Within HSE06, epsilon-iron monosilicide in P2₁3, no. 198 (remark: doubtful: the step to a band edge, which was taken from another method's bands, may not hold here) is found to have a theoretical band gap E_g of 1.42 eV. In the lab, it shows a band gap of 0.04 eV (approximate, correlated semiconductor, low-temperature gap).
A two-dimensional crystal of 2H-tin disulfide in P3̄m1, no. 164 (3-layer slab) was studied in PBE0@PBE, where its theoretical band gap E_g equals 2.96 eV. As measured, SnS2 (P-3m1) has a band gap of 2.27 eV (monolayer).
Within PBEsol, the (100) surface of InAgTe2 in P-421m (7.3 Å film) is found to have a theoretical band gap E_g of 0.72 eV. Experiment gives bulk InAgTe2 (I-42d) a band gap of 1.03 eV.
Within LAK, SrCaTe2 in P4/mmm is found to have a theoretical band gap E_g of 2.20 eV.